Calculated properties

[DFT (LDA)] Zr4PbCdC2 in P-6m2: DOS within ~0.2 eV of E_F = 0.516 states/eV per atom
[DFT-HSE06] Ca6Sc2O in Fm-3m: DOS within ~0.2 eV of E_F = 0.860 states/eV per atom
[B3LYP] Al4Te4BrClI2 in P1: theoretical minimum direct energy gap = 3.249 eV
[EAM (force field)] Fe7Ni9 in I4/mmm (remark: not the ground state; doubtful: it relaxed to a cell whose proportions differ from the given one's by over 8%): softest optical mode frequency at q = 0 (negative if unstable) = 90.92 1/cm
[DFT-HSE06] PdNiSn in P4/nmm (remark: doubtful: the cell is unstable against strain in DFT): isotropic shear modulus μ (Hill approximation) = 16.09 GPa, VRH Young's modulus = 46.54 GPa, elastic stiffness coefficient c11 = 164.3 GPa, elastic stiffness coefficient c12 = 145.6 GPa, elastic stiffness coefficient c13 = 117.0 GPa, elastic stiffness coefficient c33 = 220.6 GPa
[BEEF-vdW] PbSnS2 in P4/mmm: volume per atom = 26.8 Å^3/atom
[DFT-PBEsol] Cd2Zn2SeTe3 in Amm2: volume per atom = 29.5 Å^3/atom
[MACE-MPA-0 (machine-learned potential)] BaTiSn2O6 in P4mm (remark: doubtful: it relaxed to a cell whose proportions differ from the given one's by over 8%): volume per atom = 14.4 Å^3/atom
[DFT-r2SCAN] In2PbC in P6_3/mmc: DOS within ~0.2 eV of E_F = 0.270 states/eV per atom
[N12] Al5P2AsSb2 in R3m, ordered R3m structure with 21% unlike-atom pairs: hole conductivity effective mass (directional harmonic mean) = 0.292 m₀
[DFT-PBEsol] Cr6AlP in Pm-3: softest optical mode frequency at q = 0 (negative if unstable) = 192.7 1/cm
[r²SCAN+D3(BJ)] SeOI2 in P2_1/m, with the lattice vectors of SOI2: bulk elastic modulus = 12 GPa
[PBEsol+D3] LaAlSe3 in R-3c: theoretical minimum direct energy gap = 0.695 eV
[DFT-PBEsol] Al2PAs in Pmn2_1, [010] axis strained uniaxially by -1.2%: longest As bond length in the first coordination shell = 2.466 Å, mean transverse strain ε_trans = 0.312 %
[DFT-HSE06] SrCa3Ir2Ag2N2 in Fmmm: softest optical mode frequency at q = 0 (negative if unstable) = 29.17 1/cm
[DFT-r2SCAN] Ga4AlN2P3 in R3m, at 10 GPa: volume per atom = 15.1 Å^3/atom
[TM] Cu3ZnAl2 in Immm (remark: doubtful: it includes the strain energy of another functional's geometry): ΔH_f = -0.17 eV atom⁻¹
[DFT-PBEsol] Cd5SnSTeSe4 in Cm, with the lattice vectors of Pb5SnSTeSe4: average nearest-neighbor distance = 2.618 Å, mean distance d_avg of the 6 nearest atoms from the Cd site = 3.080 Å
[DFT-PBEsol] Fe6CoNi in P-6m2: volume per atom = 9.9 Å^3/atom
[DFT-r2SCAN] BaSrScHfO6 in F-43m: bulk elastic modulus = 146 GPa
[r²SCAN+rVV10] C3H6N8 in P-1, at 1 GPa: volume per atom = 7.9 Å^3/atom [expt.: C3H6N8 (P-1) at ambient pressure: volume = 8.57 Å³/atom (150 K, diffraction)]
[SevenNet-l3i5 (machine-learned potential)] RbPbGeO3F in P-6m2: volume per atom = 20.9 Å^3/atom
[r²SCAN+D3(BJ)] TaWS2Te2 in P3m1, biaxial ε_∥ = -1.2%, (0001) plane: theoretical band gap E_g = 0.00 eV
[DFT-PBEsol] Co2AgNi5 in P2, biaxial ε_∥ = +0.75%, (001) plane: volume per atom = 11.3 Å^3/atom